Simulation summary

Formula, Space group, System, Functional, Remark, Result, experimental value
tetragonal ZrHfCaBaO6, No. 82, biaxially strained by -1% in the (100) plane, r2SCAN, doubtful, harmonic average of the effective mass of holes over crystal directions 1.366 m_e, -
Sn4C3Ge, P3m1, -, LDA, -, E_form 0.84 eV atom⁻¹, -
trigonal Al2Co, No. 164, -, r2SCAN, -, lowest optical-branch frequency at the BZ center (negative for an imaginary mode) 176.5 cm^-1, -
YC3O6H3, R3m, -, PBEsol, -, theoretical density 3.071 g/cc; average nearest-neighbor distance 1.279 Å; lattice parameter a 10.35 Å; unit-cell edge length c 3.918 Å; Y-site bond length averaged over the 9 nearest neighbours 2.427 Å, -
orthorhombic Al3Ni5, No. 65, -, PET-OMat-S (machine-learned potential), -, volume per atom 11.6 Å³/atom, -
rocksalt CsCl, No. 225, at 4 GPa, GW (G₀W₀@PBE), -, calculated lowest direct band-gap energy E_dir 7.646 eV, CsCl (Pm-3m) at ambient pressure: band gap = 8.3 eV
orthorhombic AlGaMn2, No. 47, -, PBE, -, volume per atom 13.3 Å³/atom, -
orthorhombic Ga2InAs2Sb, No. 44, -, PBEsol, doubtful, elastic-constant Debye temperature T_D 267.4 K, -
rhombohedral CdTl2Se2O6, No. 166, lattice parameters set to K2CdSe2O6 values, PW91, -, calculated lowest direct band-gap energy E_dir 2.991 eV, -
spinel V3O4, -, "+2.4% equibiaxial strain in (001), other strain components zero", MS2, -, density of states N(E) averaged over approximately E_F ± 0.4 eV 0.329 states/eV per atom; spin polarization near the Fermi level 99.18 %; highest spin moment of any atom 2.223 μB; strain-induced change in total energy 1.223 meV atom⁻¹; average in-plane stress (σ_xx + σ_yy)/2 (tensile > 0) 7.887 GPa, -
orthorhombic NiFeZnO4, No. 74, biaxially strained by +0.5% in the (100) plane, PBE, -, net magnetization 0.00 μ_B/atom, -
wurtzite BP, No. 186, -, PET-OMAD-S (machine-learned potential), -, volume per atom 11.6 Å³/atom, BP (F-43m): volume = 11.77 Å³/atom (diffraction)
orthorhombic GeSi2O6, No. 21, [010] axis strained uniaxially by +1%, CHGNet 0.3.0 (machine-learned potential), -, volume per atom 14.9 Å³/atom, -
hexagonal Mo3WS8, No. 187, -, rev-vdW-DF2, -, volume per atom 17.9 Å³/atom, -
CaMn2SbBi, P3m1, "+1.6% uniaxial strain along [11-20], other dimensions held", LDA, -, average nearest-neighbor distance 2.672 Å; shortest bond length from Ca to its first coordination sphere 3.096 Å; maximum first-shell Ca–neighbour separation r_max 3.177 Å, -
cubic AgCo2Ta, No. 225, -, PET-OMat-S (machine-learned potential), -, bulk modulus B_0 194 GPa, -
hexagonal NbC, No. 186, -, LAK, -, density of states N(E) averaged over approximately E_F ± 0.4 eV 0.467 states/eV per atom, -
tetragonal Ti2ZrHfO8, No. 115, -, MACE-MPA-0 (machine-learned potential), -, E_form -3.39 eV atom⁻¹, -
HfNbO4, Cmmm, -, WC, -, density of states N(E) averaged over approximately E_F ± 0.2 eV 0.471 states/eV per atom, -
hexagonal Pd6AlBBi, No. 174, [0001] axis strained uniaxially by -3.6%, r2SCAN, -, mean transverse strain ε_trans 1.441 %, -
orthorhombic ZnMg3O4, No. 65, "-3% equibiaxial strain in (001), other strain components zero", HSE06@PBE, -, calculated energy gap 5.79 eV, -
tetragonal Zn2VSc, No. 123, -, SevenNet-l3i5 (machine-learned potential), -, E_form -0.17 eV atom⁻¹, -
trigonal PbSiP2, No. 156, biaxially strained by +1.6% in the (0001) plane, PBE+D3(BJ), -, out-of-plane strain normal to (0001) -0.497 %, -
rhombohedral SnCd2Pb2Se5, No. 160, -, PBEsol, -, E_form -0.49 eV atom⁻¹, -
monoclinic AlGaSb2, No. 8, -, PBE, -, volume per atom 30.1 Å³/atom, -
CuPt-ordered In2AsSb, No. 160, biaxially strained by -0.75% in the (10-10) plane, PBEsol, -, strain-induced change in total energy 0.963 meV atom⁻¹; average in-plane stress (σ_xx + σ_yy)/2 (tensile > 0) -0.657 GPa, -
tetragonal Sn2SrCaO6, No. 123, -, rigid-ion Morse (force field), -, volume per atom 13.2 Å³/atom, -
orthorhombic NiGe, -, biaxially strained by +2% in the (001) plane, PBE, -, calculated energy gap 0.00 eV, -
orthorhombic InNiK2F7, No. 46, -, PBE+U, -, highest spin moment of any atom 1.840 μB, -
monoclinic HfSi5N8, No. 6, biaxially strained by +3.6% in the (001) plane, PBEsol, doubtful, electron band mass 0.60 m_e, -
Pb3ZrTi2O9, Pmm2, -1.5% biaxial strain in the (010) plane, PET-OMat-S+D3(BJ) (machine-learned potential), -, strain-induced change in total energy 3.277 meV atom⁻¹; average in-plane stress (σ_xx + σ_yy)/2 (tensile > 0) -2.731 GPa, -
hexagonal Mg2RbCsCl6, No. 187, "-3% equibiaxial strain in (0001), other strain components zero", PBE0@PBE, -, calculated energy gap 7.25 eV, -